Calculated properties

compound	symmetry	measured	method	computed band gap [eV]
LiAuS2	#131	-	HSE06 hybrid DFT	1.08
BaGe3	#194	band gap 0 eV (a metal, no gap)	r2SCAN meta-GGA	0.00
AgSeF5	#42	-	HSE06 hybrid DFT	4.69
RbLiZnSe2	#156	-	HSE06 hybrid DFT	2.12